Simulation summary

compound & symmetry & system & method & remark & result & observed \\
\hline
D022 niobium trialuminide & - & -0.5% [100] uniaxial strain & DFT (r2SCAN) & - & lattice constant c 8.582 Å; density 4.591 g/cm³; mean distance to the nearest neighbour 2.707 Å; shortest distance from Nb to its first shell of neighbours 2.707 Å; longest distance from Nb to its first shell of neighbours 2.880 Å; mean transverse strain 0.117 % & unstrained NbAl3 (DO22, I4/mmm): density = 4.5 g/cm³ (approximate); unstrained NbAl3 (I4/mmm): a = 3.845, c = 8.601 Å (diffraction) \\
TiSiO4 & I-4 & -1.5% biaxial strain in the (001) plane & DFT (PBEsol) & doubtful: the cell's symmetry or starting geometry may have kept it from a lower structure & lattice constant c 8.067 Å; density 1.908 g/cm³; mean distance to the nearest neighbour 1.648 Å; shortest distance from O to its first shell of neighbours 1.619 Å; longest distance from O to its first shell of neighbours 1.790 Å; strain normal to the (001) plane 2.252 % & - \\
YPd2Al3 & P6/mmm & +3% biaxial strain in the (10-10) plane & DFT (r2SCAN) & - & lattice constant c 4.330 Å; density 5.835 g/cm³; mean distance to the nearest neighbour 2.716 Å; shortest distance from Al to its first shell of neighbours 2.646 Å; longest distance from Al to its first shell of neighbours 2.761 Å; strain normal to the (10-10) plane -1.920 % & - \\
Ta$_2$NbRu & P4/mmm & ε$_{biax}$ = -1.5% in the (100) plane & DFT (r2SCAN) & - & lattice constant c 3.161 Å; density 14.06 g/cm³; mean distance to the nearest neighbour 2.744 Å; shortest distance from Ru to its first shell of neighbours 2.744 Å; longest distance from Ru to its first shell of neighbours 2.802 Å; strain normal to the (100) plane 1.577 % & - \\
B$_6$P$_2$AsSb$_3$ & P3m1 & ε$_{biax}$ = -0.8% in the (10$\bar{1}$0) plane & DFT (r2SCAN) & - & lattice constant c 17.19 Å; density 5.243 g/cm³; mean distance to the nearest neighbour 2.070 Å; shortest distance from B to its first shell of neighbours 1.944 Å; longest distance from B to its first shell of neighbours 2.281 Å; strain normal to the (10-10) plane 0.220 % & - \\
layered hexagonal MgMoN$_2$ & - & ε$_{biax}$ = -3% in the (10$\bar{1}$0) plane & DFT (r2SCAN) & - & lattice constant c 10.20 Å; density 6.681 g/cm³; mean distance to the nearest neighbour 2.085 Å; shortest distance from Mo to its first shell of neighbours 2.083 Å; longest distance from Mo to its first shell of neighbours 2.129 Å; strain normal to the (10-10) plane 1.470 % & unstrained MgMoN2 (P63/mmc): c = 10.472 Å (powder XRD) \\
ordered ZrAs$_{0.5}$P$_{0.5}$ & R3m & - & DFT (PBEsol) & doubtful & lattice constant c 19.28 Å & - \\
rutile tin dioxide & P4$_2$/mnm & ε$_{biax}$ = -2.4% in the (100) plane & hybrid DFT (HSE06) & - & lattice constant c 3.112 Å; density 7.071 g/cm³; mean distance to the nearest neighbour 2.038 Å; shortest distance from Sn to its first shell of neighbours 2.038 Å; longest distance from Sn to its first shell of neighbours 2.061 Å; strain normal to the (100) plane 3.055 % & unstrained SnO2 (P42/mnm): density = 6.95 g/cm³ (298 K); unstrained SnO2 (rutile, P42/mnm): a = 4.737, c = 3.186 Å (298 K) \\